Calculated properties

When a Cu dopant on an Ag site (Cu_Ag) (6-fold site) in orthorhombic Ag₂S (Cmcm) (on 1 of 16 sublattice sites) is calculated with hybrid DFT (HSE06) (remark: doubtful: it relaxed to a cell whose proportions differ from the given one's by over 8%), the theoretical largest Eg near the Fermi energy is 1.873 eV and the theoretical electronic gap between occupied and empty levels is 1.873 eV. Measurements on undoped Ag2S (monoclinic, P21/c) find a band gap of 1.0 eV. When a neutral Bi vacancy (V_Bi) in orthorhombic BiLaTe (Pnma) (cell size N_atoms = 24) is calculated with hybrid DFT (HSE06), the theoretical largest Eg near the Fermi energy is 0.338 eV and the theoretical electronic gap between occupied and empty levels is 0.000 eV. We ran DFT (r2SCAN) on a S dopant on an O site (S_O) (site 4 of 4) in monoclinic Al₄SrO₇ (C2/c) (on 1 of 14 sublattice sites) and found that its theoretical largest Eg near the Fermi energy is 4.357 eV and its theoretical electronic gap between occupied and empty levels is 4.357 eV. Experiment gives Al4SrO7 (C2/c) an optical gap of 5.11 eV (powder, doped with 15% Dy3+, combustion synthesis, UV absorption). We ran optB88-vdW on rhombohedral Zn₅Se₃Te₂ (R3m) and found that its theoretical largest Eg near the Fermi energy is 0.377 eV and its theoretical electronic gap between occupied and empty levels is 0.377 eV. When a P dopant on a Se site (P_Se) (site 2 of 3) in triclinic Ga₈TeSe₃S₄ (P1) (on 1 of 6 sublattice sites) is calculated with rVV10, the theoretical largest Eg near the Fermi energy is 0.496 eV and the theoretical electronic gap between occupied and empty levels is 0.000 eV. We ran DD-r²SCANH on In8PoS7Se4 (P1) (far pair) and found that its theoretical largest Eg near the Fermi energy is 2.946 eV and its theoretical electronic gap between occupied and empty levels is 2.946 eV. We ran hybrid DFT (HSE06) on neutral Kr at an interstitial site (Krᵢ) in tetragonal GaBP₂ (P4̄m2) (cell size N_atoms = 32) and found that its theoretical largest Eg near the Fermi energy is 0.965 eV and its theoretical electronic gap between occupied and empty levels is 0.965 eV. When trigonal MgSr₂S₃ (P3̄m1) is calculated with DD-RSH-CAM, the theoretical largest Eg near the Fermi energy is 4.257 eV and the theoretical electronic gap between occupied and empty levels is 4.257 eV. When S substituting for O (site 4 of 4) in La3InO6 (Cmc21) (1 in 24) is calculated with DD-r²SCANH, the theoretical largest Eg near the Fermi energy is 4.821 eV and the theoretical electronic gap between occupied and empty levels is 4.821 eV. We ran r²SCAN+D3(BJ) on a neutral O vacancy (3-fold site) in NaH3O2 (Pbca) (48-atom cell) and found that its theoretical largest Eg near the Fermi energy is 4.807 eV and its theoretical electronic gap between occupied and empty levels is 4.807 eV. When Ga2BN3 (Imm2) is calculated with sX-LDA, the theoretical largest Eg near the Fermi energy is 3.728 eV and the theoretical electronic gap between occupied and empty levels is 3.728 eV. When a Sc dopant on a Cd site (Sc_Cd) in chalcopyrite CdGeAs₂ (on 1 of 10 sublattice sites) is calculated with hybrid DFT (HSE06), the theoretical largest Eg near the Fermi energy is 0.629 eV and the theoretical electronic gap between occupied and empty levels is 0.000 eV. In the lab, undoped CdGeAs2 (I-42d) shows a band gap of 0.57 eV.